Calculations on a (110) slab of AlZnCa₄ (#123) (slab thickness = 10.4 Å) with OFR2 (remark: doubtful) yield a density of states within about 0.2 eV of the Fermi level of 0.804 states/eV per atom.
Calculations on neutral La on the Ga site (La_Ga) (next to 7 Ga, 1 La and 6 Zn) in Ga₇Zn₅La (#5) (26-site supercell, all Δμ = 0 relative to the elemental phases) with LDA (remark: doubtful: it includes the strain energy of another functional's geometry) yield a formation energy of -0.58 eV.
Calculations on a nanosheet of InSbS₂Se (#11) (1-layer) with rVV10 yield a cleavage energy of 0.51 J/m².
Calculations on AgZn2MnS4 (I-42m) with LDA yield a density of states within about 0.4 eV of the Fermi level of 0.284 states/eV per atom, a spin polarisation near the Fermi level of 98.36 % and a largest spin moment on one atom of 3.598 μB.
Experiment gives undoped AgSe2NbO7 (Cmcm) a band gap of 3.12 eV (powder, 295 K, diffuse reflectance). Calculations on an Al-for-Se substitution (Al_Se) in AgSe₂NbO₇ (#63) (1 out of 8) with HSE06+D3(BJ) yield a calculated widest gap near the Fermi level of 1.595 eV, a calculated gap between filled and empty levels of 1.366 eV, a net spin moment of the cell of 1 μB and a largest spin moment on one atom of 0.519 μB.
Calculations on the (100) surface of Pb2Sn2S3Te (P-1) (6.9 Å film) with PET-OMAD-S (machine-learned potential) (remark: doubtful: the cells may differ in a second way, such as a distortion that only some of them made, so their differences needn't come from the stated change) yield a surface energy of 0.60 J/m².
Calculations on the (10-10) surface of ZrNiAuAl (P-3m1) (14.7 Å film) with LDA yield a work function of 3.80 eV.
With HSE06, we obtain for Mn₃CrMg₂S₈ (#166) a density of states within about 0.4 eV of the Fermi level of 0.001 states/eV per atom and a largest spin moment on one atom of 2.929 μB.
Calculations on ordered CdS₀.₅Se₀.₅ (#6) with DSH yield a calculated widest gap near the Fermi level of 2.064 eV and a calculated gap between filled and empty levels of 2.064 eV.
Calculations on a C-for-Se substitution (C_Se) in Ti₅Se₄ (#87) (1 out of 12) with HISS yield a density of states within about 0.4 eV of the Fermi level of 0.434 states/eV per atom.
In experiments on Sr2Sb2O7 (weberite, Imma), the band gap is 4.0 eV. With PBEsol0, we obtain for Sr₂Sb₂O₇ (#36) (remark: doubtful) a calculated band gap of 1.23 eV.
With HSE06, we obtain for a (001) slab of NaSO₄ (#2) (slab thickness = 11.5 Å) a mean distance to the nearest neighbour of 1.594 Å, a distance between the film's outermost nuclei of 10.30 Å and a shortest distance between two atoms of 1.437 Å.